First-principles data

Calculations on wurtzite aluminum nitride (-0.5% biaxial strain in the (10-10) plane) with PW91 yield a computed smallest direct gap of 4.107 eV. Measurements on unstrained AlN (wurtzite, P63mc) find a band gap of 6.28 eV (300 K).
With PBEsol, we obtain for SiSeH₂ [P4/mmm] (remark: without LO-TO splitting) a maximum zone-center phonon frequency (no LO-TO splitting) of 1488 cm-1.
With PBE, we obtain for ZrSi2O6 [C2] a formation energy of -3.0 eV per atom.
With PET-OMat-S (machine-learned potential), we obtain for the palladium platinum cobalt oxide PdPtCo₂O₄ [C2/m] (+2% uniaxial strain along [001]) a strain energy of 3.034 meV atom⁻¹ and a uniaxial stress σ (positive in tension) of 4.560 GPa.
Calculations on GeSi₄C₅ [P3m1] with GFN1-xTB (tight binding) yield a bulk modulus B of 197 GPa.
With PBEsol, we obtain for zinc-blende GaN [F-43m] an atomic volume of 11 Å³/atom. Experimentally, GaN (P63mc) has a volume of 11.52 Å³/atom (diffraction).
With PBE, we obtain for β-germanium nitride (started as P63/m) (remark: doubtful: it includes the strain energy of another functional's geometry) a formation energy of 0.0 eV per atom. In experiments on Ge3N4 (phase not stated), the formation enthalpy is -65.3 kJ/mol (298 K).
With r2SCAN, we obtain for a freestanding sheet of ZrSeTe (remark: doubtful) an ionisation energy of 5.9 eV.
Calculations on A-site-ordered spinel Cr₄GaCuS₈ (-2% uniaxial strain along [111]) with PBE yield an atomic volume of 18 Å³/atom.
Calculations on the potassium yttrium titanium oxide KYTi₂O₆ [P4/mmm] (on the lattice of KYHf2O6) with PBE (remark: doubtful) yield a me* of 0.68 m_e.
With PBEsol, we obtain for GeSi₃ [P4̄m2] (+1.2% biaxial strain in the (100) plane) (remark: without LO-TO splitting) a maximum zone-center phonon frequency (no LO-TO splitting) of 481 cm-1. As measured, Si0.75Ge0.25 (diamond-type random alloy, Fd-3m) has a highest zone-centre phonon of 502 cm⁻¹ (film, 300 K, Raman scattering).
Calculations on the hafnium zirconium oxide HfZr₃O₈ [I4̄2m] (at 12 GPa) with PBE yield a me* of 0.76 m_e.
Calculations on the indium zinc tin oxide In₂ZnSnO₄ [P3̄m1] with MACE-MPA-0 (machine-learned potential) (remark: doubtful: it relaxed to a cell whose proportions differ from the given one's by over 8%) yield a C44 of 2.63 GPa and a Poisson's ratio (Hill) of 0.323.
With r2SCAN+rVV10, we obtain for the tungsten molybdenum selenide W₃MoSe₈ [Imm2] (+1% biaxial strain in the (001) plane, other dimensions held) a directionally averaged hole effective mass (harmonic mean) of 0.827 m_e.
Calculations on Sn₃Ge₃As₈ [R3] with PBE yield a bulk modulus B of 35 GPa.
With PBEsol, we obtain for the Mn-Fe-Pt compound MnFe₂Pt₉ [P4/mmm] (on the lattice of MnFe2Ni9) a net magnetization of 0.9 μ_B/atom.
With PBEsol, we obtain for the copper manganese phosphide CuMnP [P6̄2m] a formation energy of -0.2 eV per atom.
With mBJ, we obtain for the cadmium zinc sulfide CdZn₃S₄ [P3m1] a directionally averaged hole effective mass (harmonic mean) of 0.855 m_e.
With rSCAN, we obtain for corundum-type indium oxide [R3̄c] a computed band gap Eg of 1.8 eV. Measurements on it find a band gap of 3.0 eV (corundum type, approximate).
Calculations on ScInN2 [P3m1] (-3% biaxial strain in the (0001) plane) with PET-OMAD-S (machine-learned potential) yield a strain energy of 19.88 meV atom⁻¹ and an avg. in-plane stress (+ = tension) of -7.264 GPa.
With GW (G₀W₀@PBE), we obtain for ZnInSiN₃ [Cc] (+2.4% biaxial strain in the (001) plane) a computed smallest direct gap of 2.782 eV.
With PBE, we obtain for the strontium gallium tin hydride SrGaSnH [P3m1] a unit cell dimension a of 4.488 angstrom, a cell parameter along the c axis of 5.181 angstrom and a ρ of 5.091 g/cc. In experiments on it, a = 4.483, c = 5.191 Å (diffraction).
With PBEsol, we obtain for Rb2WI6 [Fm-3m] an electronic DOS in a window of about ±0.2 eV centered on the Fermi energy of 1.003 states/eV per atom, an isotropic shear modulus μ (Hill approximation) of 6.33 GPa, a modulus of elasticity (Hill average) of 16.48 GPa, a C11 of 18.78 GPa, a C12 of 11.30 GPa and a C44 of 9.01 GPa.
Calculations on the Rb-Au-Al compound RbAu₄Al₆ [P6̄m2] with PBEsol yield an electronic DOS in a window of about ±0.4 eV centered on the Fermi energy of 0.290 states/eV per atom.
Calculations on the hafnium molybdenum titanium oxide HfMoTi₂O₈ [P422] with PBE yield an electronic DOS in a window of about ±0.4 eV centered on the Fermi energy of 0.497 states/eV per atom.
With GFN1-xTB (tight binding), we obtain for Ge9Si [R3m] (+2% uniaxial strain along [11-20]) a strain energy of 2.677 meV atom⁻¹ and a uniaxial stress σ (positive in tension) of 1.726 GPa.
With r2SCAN+rVV10, we obtain for TiHfSiGe [Pmm2] an electronic DOS in a window of about ±0.2 eV centered on the Fermi energy of 0.454 states/eV per atom.
With PBEsol, we obtain for HfGe₂Si₃N₈ [Pm] (-0.8% biaxial strain in the (100) plane) a strain energy of 1.482 meV atom⁻¹ and an avg. in-plane stress (+ = tension) of -2.505 GPa.
Calculations on a freestanding sheet of InSbSeTe₂ (+1.5% biaxial strain in its plane) with PBE yield a me* of 0.31 m_e.
Calculations on the chromium manganese phosphide CrMnP₂ [P3̄m1] with LDA yield an atomic volume of 12 Å³/atom.
Calculations on akimotoite (MgSiO3) [R-3] with HSEsol yield a computed smallest direct gap of 8.050 eV. When MgSiO3 (enstatite, Pbca) is measured, the band gap is 8.8 eV (300 K, normal-incidence specular reflectance).
Calculations on WSSe [P6̄m2] (-2.4% biaxial strain in the (0001) plane) with LDA yield a computed smallest direct gap of 1.655 eV. Measurements on WSSe (alloy, P63/mmc) find an optical gap of 1.77 eV (1 layer, micro-photoluminescence peak).